stannite-type Cu2HgGeS4, +1.12% shear, axes [001] and [110] by HSE06 → calculated lowest direct band-gap energy E_dir 1.120 eV [lab value: unstrained Cu2HgGeS4 (high-temperature orthorhombic, Pmn21): band gap = 1.6 eV]
monoclinic Li3TaO4 (C2/m), -1% equibiaxial strain in (001) by DSH → calculated lowest direct band-gap energy E_dir 5.483 eV [lab value: unstrained Li3TaO4 (alloy, Fm-3m): smallest direct gap = 4.95 eV (diffuse reflectance)]
cubic ordered Mg0.75Hg0.25Te (P-43m) by HSE06 → calculated lowest direct band-gap energy E_dir 1.958 eV
rhombohedral Ga3VO7 (R3m), -1% equibiaxial strain in (11-20) by PBEsol → calculated lowest direct band-gap energy E_dir 3.365 eV
tetragonal AgCuCdSiSe4 (I-4) by DD-r²SCANH → calculated lowest direct band-gap energy E_dir 1.467 eV
rhombohedral Na4BaSb2 (R-3m) by GW (G₀W₀@HSE06) → calculated lowest direct band-gap energy E_dir 1.599 eV
rhombohedral CdGeO3 (R-3), cell parameters taken from ZnGeO3 by HSE06 → calculated lowest direct band-gap energy E_dir 4.620 eV
SrHfO3 (R-3c) by r2SCAN → calculated lowest direct band-gap energy E_dir 4.723 eV [lab value: SrHfO3 (Pnma): band gap = 6.1 eV (film, spectroscopic ellipsometry)]
tetragonal Sr2OPo (P4/nmm), +3% shear, axes [001] and [110] by mBEEF → calculated lowest direct band-gap energy E_dir 2.376 eV
cubic TiAuGa (F-43m) by PBEsol → calculated lowest direct band-gap energy E_dir 0.924 eV
monoclinic ordered ZnS0.6Te0.4 (C2), -3% [010] uniaxial strain by HSE06 → calculated lowest direct band-gap energy E_dir 2.538 eV, strain energy 3.251 meV per atom, σ (uniaxial, tension positive) -1.440 GPa
trigonal Ba3Al2WO9 (P-3m1) by HSE06 → calculated lowest direct band-gap energy E_dir 3.950 eV